Computed values

MoP in Fm-3m by PET-OMat-S (machine-learned potential) => mean atomic volume 15.2 Å^3/atom [experimental value: MoP (P-6m2): volume = 14.35 Å³/atom (diffraction)]
LaSc4InN6 in C2/m, No. 12 by DFT-PBEsol => effective mass of electrons 0.43 m_e
ZnS in P3m1, No. 156 by DFT-PBEsol => mean atomic volume 19.2 Å^3/atom [experimental value: ZnS (16-layer polytype, P63mc): volume = 19.78 Å³/atom (diffraction)]
Cu3O4 in Fd-3m, No. 227 by PET-OMat-S (machine-learned potential) => mean atomic volume 10.3 Å^3/atom
Lu4Ti3O12 in R-3 by SevenNet-l3i5 (machine-learned potential) (remark: without LO-TO splitting) => maximum zone-center phonon frequency (no LO-TO splitting) 743 cm⁻¹
VNb2TaO8 in P2/m, -1.5% biaxial strain in the (100) plane by PBE+U => density of states within about 0.4 eV of the Fermi energy 0.321 states/eV per atom, spin polarisation in the vicinity of the Fermi level 10.27 %, largest single-site spin moment (m_max) 1.923 μB
AlScO3 in Pm-3m, No. 221 by DFT-r2SCAN => calculated Eg (direct) 2.674 eV
HfTaC2 in Pm, No. 6 by DFT-r2SCAN => calculated VBM–CBM gap 0.00 eV
ordered Ta0.5Nb0.5N in Imm2, No. 44 by MACE-MPA-0+D3(BJ) (machine-learned potential) => E_f -1.12 eV/atom
rocksalt AgI by DFT-PBE => calculated VBM–CBM gap 0.72 eV [experimental value: AgI (cubic): band gap = 2.8 eV]
cinnabar-type HgSe in P3221, No. 154, +0.5% biaxial strain in the (0001) plane by PBE0@PBE => calculated VBM–CBM gap 1.65 eV [experimental value: unstrained HgSe (F-43m): band gap = 0.0 eV (zero-gap material)]
ordered WGe0.75Si1.25 in Cm, No. 8 by PET-MAD-S 1.6 (machine-learned potential) => mean atomic volume 14.0 Å^3/atom